Benchmark for OsN2 (Pnnm)

Bulk modulus. Calculations give 353.1 GPa with PET-OMat-S (machine-learned potential), 385 GPa with r²SCAN, 359 GPa with GGA-PBE, 407.6 GPa with HSE and 395.4 GPa with GGA-PBEsol. In the lab it is 358 GPa (synchrotron XRD in diamond-anvil cell).